Q: What does PET-MAD, anharmonic (SCPH), on a structure that the potential relaxed and DFT didn't give for Ba3ZnON2 (space group P4/mmm) (temperature: 600)?
A: The minimum static SCPH frequency in the supercell at 600 K with a machine-learning interatomic potential is 22 cm-1, the static-limit frequency of the lowest-lying mode that doubles the unit cell, from SCPH at 600 K with a machine-learned force field is 22 cm-1, the static frequency of the lowest Γ-point optical phonon at 600 K from SCPH with a machine-learned potential is 57 cm-1, the anharmonicity measure σ including zero-point motion at 600 K from SCPH with a machine-learned potential is 0.357, the volume at 600 K from SCPH with a machine-learned potential is 22.49 Å3/atom and the F_vib(600 K, SCPH, MLIP) is -156.2 meV/atom.

Task: estimate the PBEsol, with HSE06's band energies result for barium zincate (BaZnO₂) (space group P3₁21).
Answer: share of electron resistivity from LA and TA phonon scattering (nearest 5%) 5 %, τm (electrons) 15 fs, μe (best axis, full e–ph matrix elements) 73 cm²/(V s), absolute value of the Seebeck coefficient S at n = 10¹⁸ cm⁻³ (n-type, same model) 330 μV/K, n-type density-of-states effective mass from HSE06 bands 0.39 m_0 and electron mobility perpendicular to the c axis in a tetragonal, trigonal or hexagonal crystal 61 cm²/(V s)

Q: What does r²SCAN+rVV10 give for Ti₂ReHg (space group Fm-3m)?
A: The magnetic moment per atom is 0.00 Bohr magnetons per atom.

Task: estimate the r²SCAN+U result for MnSnF₆ (space group R-3) (remark: without scattering by spins).
Answer: lattice thermal conductivity along the a axis at 300 K from the Boltzmann transport equation with r2SCAN+U 3.18 W m-1 K-1, b-axis lattice thermal conductivity κl at T = 300 K from Boltzmann transport theory at the r²SCAN+U level 3.18 W m-1 K-1, lattice thermal conductivity along the c axis at 300 K (BTE, r2SCAN+U) 4.49 W m-1 K-1, r2SCAN+U Boltzmann-transport lattice thermal conductivity κl along the highest-κ direction at 300 K 4.49 W m-1 K-1 and average lattice thermal conductivity of the isotopically pure crystal at 300 K (BTE, r2SCAN+U) 3.63 W m-1 K-1

Task: estimate the r²SCAN result for the (010) surface of Ca2NdTaO6 (space group P21).
Answer: surface energy γ 1.34 J/m^2

Q: What does HSE give for TlPt₂Se₃ (space group P-3m1)?
A: The calculated Eg^dir is 0.88 eV.

Experiment gives In6WO12 (R-3) a volume of 12.19 Å³/atom (diffraction).
Task: estimate the r²SCANh result for In₆WO₁₂ (space group R-3).
Answer: volume 12.2 Å3/atom

Q: What does Boltzmann equation in r²SCAN give for BaSe₂S (space group P-42₁m)?
A: The r2SCAN BTE coherent share of κ_lat at 300 K is 9.49 %, the ratio of the largest to the smallest principal lattice thermal conductivity at 300 K calculated with r2SCAN is 1.14, the smallest principal value of the lattice thermal conductivity tensor at 300 K calculated with the r²SCAN functional is 0.98 W m-1 K-1, the r2SCAN average phonon linewidth-to-frequency ratio at 300 K is 3.6 % and the orientation-averaged phonon thermal conductivity at 300 K from r²SCAN Boltzmann transport calculations is 1.08 W m-1 K-1.

Q: What does r²SCAN give for Ba₈Nb₇O₂₄ (space group P3m1) (remark: the magnetic order is undecided)?
A: The maximum on-site magnetic moment is 0.10 μ_B, the saturation magnetic polarisation Js is 0.01 T and the absolute value of the spin polarization at EF is 16 %.

Task: estimate the r²SCAN result for ordered Mg₀.₅Hg₀.₅Te (space group R3m).
Answer: volume 34.5 Å3/atom

Q: What does r²SCAN give for Ni₂Pd₃ (space group C2/c)?
A: The maximum on-site magnetic moment is 1.07 μ_B, the saturation magnetic polarisation Js is 0.47 T, the absolute value of the spin polarization at EF is 74 % and the energy change from FM to the most stable non-FM ordering is 34 meV per magnetic atom.

Task: estimate the r²SCAN, averaged at 300 K, over all directions result for Bi2MgO5 (space group Pbca).
Answer: average effective mass of holes 6.90 m_0

Task: estimate the r²SCAN result for Sc₆In₂N (space group Fm-3m).
Answer: volume 20.3 Å3/atom

Q: What does r²SCAN give for Ti₈O₁₃ (space group C2/m) (remark: the magnetic order is undecided)?
A: The magnetic moment per atom is 0.06 Bohr magnetons per atom.

Task: estimate the r²SCAN+rVV10 result for titanium(III) oxyfluoride (TiOF) (space group P4/mmm) (remark: the magnetic order is undecided).
Answer: magnetic moment per atom 0.00 Bohr magnetons per atom

Task: estimate the r²SCAN result for LaFeAl₄ (space group Pmma).
Answer: E_form -0.38 eV atom⁻¹

Q: What does r²SCAN+rVV10 give for ordered Mg₂.₅Zn₀.₅N₂ (space group Pmmn)?
A: The shear modulus is 67 GPa and the modulus of elasticity in tension is 171 GPa.

Q: What does r²SCAN give for LuCuGe (space group P-6m2)?
A: The shear modulus is 59 GPa and the modulus of elasticity in tension is 147 GPa.

Q: What does r²SCAN give for HfZrP (space group Pnma)?
A: The E_form is -1.14 eV atom⁻¹.

Q: What does the bands' velocities (r²SCAN, with PBEsol's spin-orbit correction) give for Rh₅Pt₂ (space group I4/mmm)?
A: The plasma frequency ωp (r²SCAN, with any spin-orbit correction) is 7.04 eV.

In experiments on SmAlO3 (Pnma), the density is 7.161 g/cm³ (perovskite, from unit-cell volume).
Task: estimate the HSE result for samarium orthoaluminate (SmAlO₃) (space group Pnma).
Answer: density 7.18 g/cm3 and ΔE vs. competing phases -21 meV/atom

Q: What does r²SCAN give for VNi₅ (space group C2/m) (remark: the magnetic order is undecided)?
A: The maximum on-site magnetic moment is 0.25 μ_B, the saturation magnetic polarisation Js is 0.10 T, the absolute value of the spin polarization at EF is 23 % and the energy change from FM to the most stable non-FM ordering is 0.0 meV per magnetic atom.

Task: estimate the r²SCANh result for BaMg₃TiN₄ (space group Cm).
Answer: magnetic moment per atom 0.00 Bohr magnetons per atom

Task: estimate the r²SCAN result for the (010) surface of Hf4NbGe4 (space group Pnma).
Answer: work function φ 4.89 eV

Q: What does Eliashberg theory (on r²SCAN's linear response, with PBEsol's spin-orbit correction) give for Hf₅N₄ (space group R-3m)?
A: The clean-limit coherence length (r2SCAN, with any SOC correction) is 22 nm, the electron–phonon coupling constant times mean square phonon energy (r2SCAN, including any spin–orbit correction) is 877 meV² and the ωln is 16.8 meV.

Q: What does r²SCAN give for TaTe₅ (space group Cmcm)?
A: The signed spin polarisation of the current (majority +, minority −) is 0.00 %, the smallest principal value of the plasma frequency tensor is 0.88 eV, the max. eigenvalue of the ωp tensor is 4.81 eV, the ρλ product is 25.4 10⁻¹⁶ Ω m², the resistivity–mean free path product along the most favorable axis is 14.4 10⁻¹⁶ Ω m² and the resistivity–mean free path product along the least favorable axis is 268.3 10⁻¹⁶ Ω m².

Q: What does HSE06, on the structure from r²SCAN+rVV10, of the electrons alone, at long wavelengths give for ZnAlON (space group Pmc2₁)?
A: The birefringence Δn calculated with HSE06 is 0.063 and the HSE06 refractive index is 1.990.

Task: estimate the r²SCAN result for VAl₂ (space group I4₁/amd).
Answer: density 4.04 g/cm3, atomization energy per atom 4.20 eV atom⁻¹ and N(EF) 0.45 per eV per atom

Task: estimate the HSE result for ordered MgSe₀.₅S₀.₅ (space group R-3m) (temperature: 300).
Answer: lattice part of the thermal conductivity parallel to c at 300 K (Boltzmann transport theory, HSE06 hybrid DFT) 5.10 W m-1 K-1

Measurements on Ag2In2SiSe6 (Cc) find a band gap of 1.76 eV (100 K, optical absorption edge).
Q: What does HSE give for Ag2In2SiSe6 (space group Cc)?
A: The calculated electronic band gap is 1.42 eV.

Q: What does r²SCAN give for Hf₂ZrN (space group Cmmm) (no spin)?
A: The density is 10.87 g/cm3, the atomization energy per atom is 6.84 eV atom⁻¹ and the N(EF) is 0.396 per eV per atom.

Q: What does r²SCAN give for Nd2MgO4 (space group Pnma)?
A: The high-frequency dielectric constant is 4.15, the frequency of the lowest Γ-point optical mode is 37 cm-1, the highest phonon frequency at Γ with the non-analytical term correction is 695 cm-1 and the average polar-mode frequency ⟨ω⟩ is 119 cm-1.